First-principles data

| crystal | symmetry | case | functional | remark | result | experiment |
|---|---|---|---|---|---|---|
| WZrS$_4$ | P$\bar{3}$m1, No. 164 | - | GFN1-xTB (tight binding) | doubtful: it relaxed to a cell whose proportions differ from the given one's by over 8% | volume 19.1 Å3/atom | - |
| fluorite-type nickel disilicide | - | biaxially strained by +2.4% in the (001) plane, cell otherwise fixed | MACE-MPA-0 (machine-learned potential) | without LO-TO splitting | top zone-centre optical mode 259 1/cm | - |
| Hf3ZrO8 | P1 | - | r2SCAN meta-GGA | - | formation energy -3.90 eV/atom | - |
| TaSnTe4 | P2/m | - | SevenNet-l3i5 (machine-learned potential) | doubtful: it includes the strain energy of another functional's geometry | formation energy -0.21 eV/atom | - |
| BaW6O18 | P6mm | -1.5% biaxial strain in the (0001) plane | PET-MAD-S 1.6 (machine-learned potential) | - | volume 14.0 Å3/atom | - |
| Zn2Ta2O7 | C2/m | - | DFT (PBE) | - | effective mass of electrons 1.20 m_e | - |
| willemite-II Si3N4 | I-43d | +1% biaxial strain in the (001) plane | PET-OMat-S+D3(BJ) (machine-learned potential) | - | total energy per atom referenced to zero strain 2.461 meV/atom; direction-averaged in-plane stress σ$_{ip}$ (positive for tension) 4.000 GPa | - |
| Ga$_4$I$_7$ | R$\bar{3}$m, No. 166 | constrained to the Ga$_4$Br$_7$ lattice | HSE06@PBE | - | calculated VBM–CBM gap 1.50 eV | - |
| K$_2$AgBi | Cmcm, No. 63 | +1.5% uniaxial strain parallel to [100] | DFT (PBE) | - | volume 37.4 Å3/atom | unstrained K2AgBi (C2221): volume = 35.01 Å³/atom (diffraction) |
| Sb2PCl | P3m1 | at 3 GPa | LAK | doubtful | density of electronic states g(E) within roughly 0.4 eV on either side of the Fermi level 0.297 states/eV per atom | - |
| YAlN$_2$ | I4$_1$/amd, No. 141 | - | LAK | - | hole effective mass (harmonic mean over directions) 0.462 m_e | - |
| PdCuSn$_8$ | C222, No. 21 | -2.4% uniaxial strain parallel to [100] | PW91 | - | density of electronic states g(E) within roughly 0.2 eV on either side of the Fermi level 0.412 states/eV per atom | - |
| B1 potassium iodide | - | - | r2SCAN meta-GGA | - | calculated smallest direct gap 4.612 eV | band gap = 6.3 eV (direct) |
| corundum-type titanium(III) oxide | - | - | r2SCAN meta-GGA | doubtful | density of electronic states g(E) within roughly 0.2 eV on either side of the Fermi level 0.283 states/eV per atom | - |
| ordered Hf$_{0.125}$Ti$_{0.875}$N | P2/m, No. 10 | - | r2SCAN meta-GGA | - | density of electronic states g(E) within roughly 0.4 eV on either side of the Fermi level 0.406 states/eV per atom | - |
| Cs$_2$PbGeCl$_6$ | P4/mmm, No. 123 | - | DFT (PBE) | - | formation energy -1.46 eV/atom | - |
| beta-tungsten carbide | - | constrained to the TaC lattice | SevenNet-0 (machine-learned potential) | - | C11 300.2 GPa; C12 286.5 GPa; C44 -33.01 GPa | - |
| LiPt$_4$Au$_2$Cd | Pmmm, No. 47 | - | PET-MAD-S 1.6 (machine-learned potential) | - | bulk modulus B 150 GPa | - |
| ordered Zr$_{0.25}$Ti$_{0.75}$O$_2$ | Cm, No. 8 | biaxially strained by -3% in the (010) plane | DFT (PBEsol) | - | hole effective mass (harmonic mean over directions) 2.362 m_e; total energy per atom referenced to zero strain 23.57 meV/atom; direction-averaged in-plane stress σ$_{ip}$ (positive for tension) -10.93 GPa | - |
| ordered In$_{0.5}$Al$_{0.5}$N | P3m1, No. 156 | - | DFT (PBE) | - | calculated VBM–CBM gap 0.31 eV | In0.5Al0.5N (alloy, wurtzite, P63mc): optical gap = 2.56 eV (film, sputtered on sapphire, degenerate n-type 10^20-10^21 cm-3, Burstein-Moss shifted) |
| WHfO4 | Cmmm | at 8 GPa | PW91 | - | volume 11.8 Å3/atom | - |
| BeCdSSe | R3m, No. 160 | - | GLLB-SC | - | effective mass of electrons 0.22 m_e | - |
| CoNiGeSi | Pmm2, No. 25 | - | PET-OMat-S (machine-learned potential) | doubtful: it relaxed to a cell whose proportions differ from the given one's by over 8%; without LO-TO splitting | top zone-centre optical mode 341 1/cm | - |
| Sr3ZrTi2O9 | Cmmm | -2.25% biaxial strain in the (001) plane | DFT-LDA | doubtful | hole effective mass (harmonic mean over directions) 1.150 m_e | - |